DFT results

| formula | symmetry | functional | cell volume per atom [Å3/atom] | expt. |
|---|---|---|---|---|
| α-AlF3 | R-3c | PBE | 11.8 | volume = 10.90 Å³/atom (diffraction) |